r2SCAN-L predicts that Pt5S3Se5Te2 in P3m1 has an electronic DOS in a window of about ±0.4 eV centered on the Fermi energy of 0.253 states/eV per atom.
HSE06 predicts that NaC2Se2 in C2/m has a calculated minimum direct energy gap of 1.608 eV.
MACE-MPA-0 (machine-learned potential) predicts that AgSbAs2 in I-42d has a compression modulus of 53 GPa.
r²SCAN gives ScSbSe in P4/nmm (uniaxial strain ∥ [001]: +3%) a mean transverse normal strain of -0.348 %.
HSE06 predicts that Nb8Ir in I4/mmm has an enthalpy of formation of -0.2 eV/atom.
HSE06 gives In2Al3As3Bi2 in Imm2 a calculated minimum direct energy gap of 0.220 eV.
rVV10 gives W3Se4Te2 in P-3m1 (remark: without LO-TO splitting) a highest Γ-point phonon frequency of 249 cm^-1.
r2SCAN+D3(BJ)-ATM gives MgAl2Se4 in P-42m (remark: doubtful) a hole effective mass (harmonic mean over directions) of 0.871 m₀.
HSE06 predicts that Nb2PtAu in I4/mmm (remark: without LO-TO splitting) has a highest Γ-point phonon frequency of 223 cm^-1.
GGA-PBEsol predicts that Ta2Nb2Pt in Cm (uniaxial strain ∥ [010]: +3.6%) has a lowest zone-centre optic mode frequency (negative when imaginary) of 97.99 cm^-1.
rVV10 gives Ga7AlS8 in P3m1 (uniaxial strain ∥ [11-20]: -1%) a lowest zone-centre optic mode frequency (negative when imaginary) of 15.12 cm^-1.
r2SCAN+D4 gives Na3TeF in Pm-3m (external pressure of 6 GPa) a calculated minimum direct energy gap of 4.000 eV.
GGA-PBEsol predicts that La2RhNiB2N2 in P-4m2 has a lowest zone-centre optic mode frequency (negative when imaginary) of 113.9 cm^-1, a ρab (phonon-limited, 300 K) of 21.13 μΩ cm, an e-ph resistivity at room temperature (I ∥ c) of 15.62 μΩ cm, an EPC constant λ of 0.336 and an electronic mean free path at room temperature of 9.373 nm.
PBEsol+DMFT predicts that ε-Ti2N in P42/mnm has a largest paramagnetic-state d-shell local moment at long times of 0.081 μB, a largest instantaneous d-shell moment m_inst of 1.562 μB and a quasiparticle mass renormalization of 1.186.
r²SCAN gives LiO8 in C2 (-0.8% biaxial strain parallel to (001)) (remark: doubtful) a mean nearest-neighbor separation of 1.318 Å, a minimum first-shell distance around O of 1.206 Å and a maximum first-shell bond length around oxygen of 1.232 Å.
MS-PBEl gives Sn8PbGe in P4/m a volume of 26 Å³ per atom.
r²SCAN predicts that TlSbTeO6 in P312 (+2% biaxial strain in the (0001) plane, other dimensions held) has a mean nearest-neighbor separation of 2.073 Å, a minimum first-shell distance around Te of 1.960 Å and a maximum first-shell bond length around tellurium of 1.960 Å.
r²SCAN gives Ba2CdH6 in Fm-3m (constrained to the Ba2MgH6 lattice) a lowest zone-centre optic mode frequency (negative when imaginary) of 98.58 cm^-1, an average electronic part of the relative permittivity of 5.112, a static refractive index n(0) averaged over directions of 2.261 and a birefringence (ne − no) of 0.000.
optB86b-vdW gives SrCaSn4Se6 in C2/m a volume of 28 Å³ per atom.
r2SCAN0 gives half-Heusler YPtSb (uniaxial strain ∥ [111]: -1.5%) a calculated bandgap energy of 1.5 eV. As measured, unstrained YPtSb (F-43m) has a band gap of 0.16 eV (high-temperature resistivity).
BEEF-vdW predicts that NbReSe2Te2 in P3m1 has an electronic DOS in a window of about ±0.2 eV centered on the Fermi energy of 0.855 states/eV per atom, a spin polarisation near the Fermi level of 3.10 % and a highest spin magnetic moment among all atomic sites of 0.193 μB.
r2SCAN0 gives InGaN2 in R3m (+1% biaxial strain parallel to (0001)) a calculated minimum direct energy gap of 2.134 eV. In experiments on In0.5Ga0.5N (alloy, wurtzite, P63mc), the band gap is 1.75 eV (film, 295 K, optical absorption).
GGA-PBEsol gives YLuCo4Ge4 in Cmmm a volume of 15 Å³ per atom.
GGA-PBEsol gives pyrochlore Sc2Si2O7 in Fd-3m (-2% biaxial strain in the (111) plane) a volume of 9 Å³ per atom. Experiment gives unstrained Sc2Si2O7 (C2/m) a volume of 11.47 Å³/atom (diffraction).